First-principles data

Task: estimate the PET-OMat-S+D3(BJ) (machine-learned potential) result for AsPSe2Te (Cm) (remark: without LO-TO splitting).
Answer: maximum zone-center phonon frequency (no LO-TO splitting) 317 cm⁻¹

Task: estimate the r2SCAN+D3(BJ) result for a sheet of Sn2SSe3 (P21/m) (2 layers).
Answer: calculated energy band gap 1.05 eV

Task: estimate the DFT (r2SCAN) result for C2GeSi3(100) (I-4m2) (9.8 Å thick layer).
Answer: average DOS within approximately ±0.2 eV of the Fermi level 0.125 states/eV per atom

Q: What does PBE+D3(BJ) give for a freestanding sheet of SSeW (R3m) (number of layers: 3)?
A: The cleavage energy is 0.65 J m-2.

Experiment gives MoSSe (P3m1) an optical gap of 1.78 eV (film, 1 layer, 0 K, photoluminescence of the neutral exciton).
Task: estimate the HSE06@PBE result for a freestanding sheet of MoSSe (Cm) (number of layers: 2).
Answer: calculated energy band gap 1.66 eV

Task: estimate the DFT (PBE) result for As2Fe2Sr(101) (I4/mmm) (7.5 Å thick layer).
Answer: average distance from each atom to its closest neighbor 2.504 Å, height difference between the highest and lowest nuclei in the film 6.403 Å and separation of the closest pair of atoms 2.315 Å

Task: estimate the PET-MAD-S 1.6 (machine-learned potential) result for Al4As2GaP3(100) (Imm2) (4.0 Å thick layer).
Answer: γ_surf 0.72 J m-2

Q: What does HSE06@PBE give for a neutral selenium-site vacancy in Be4Se3Te (P-43m) (simulation box of 32 atoms)?
A: The calculated largest eigenvalue gap in the neighborhood of the Fermi level is 1.996 eV and the calculated occupied-unoccupied gap is 1.996 eV.

Q: What does DFT (PBE) give for C4Si2TaTi (P3m1)?
A: The unit-cell edge length a is 3.206 Å and the lattice constant c is 10.91 Å.

When bulk SZn (zincblende, F-43m) is measured, the band gap is 3.54 eV (300 K, direct).
Task: estimate the HSE06@PBE result for zincblende SZn(110) (F-43m) (3.9 Å thick layer).
Answer: calculated smallest valence-to-conduction band gap at the same k-point 4.014 eV

Q: What does DFT (PBEsol) give for a slab model of the (001) surface of O2Si (~8 Å thick)?
A: The calculated smallest valence-to-conduction band gap at the same k-point is 2.360 eV.

Task: estimate the DFT (PBE) result for a neutral aluminum-site vacancy (site 3 of 3) in Al3As5Ga2 (P1) (30-atom supercell, elemental reference states) (remark: doubtful: it includes the strain energy of another functional's geometry).
Answer: ΔEf 3.53 eV

Task: estimate the DFT (PBEsol) result for Al2BiO6Sc (R3) (remark: doubtful: it includes the strain energy of another functional's geometry).
Answer: formation energy -2.68 eV atom⁻¹

Task: estimate the LAK result for the (100) surface of FeTeS (Pmn21) (9.0 Å film) (remark: doubtful: it includes the strain energy of another functional's geometry).
Answer: γ_surf 0.96 J m-2

Q: What does DFT (r2SCAN) give for C3NbTaTi(11-20) (P3m1) (6.2 Å thick layer)?
A: The γ_surf is 3.55 J m-2.

As measured, Te2Ti (1T-CdI2 type, P-3m1) has a work function of 5.5 eV ((001) face, very-low-energy electron diffraction).
Task: estimate the r2SCAN+D3(BJ)-ATM+SOC result for a freestanding sheet of CdI2-type Te2Ti (thickness 1 layer).
Answer: work function Φ 4.85 eV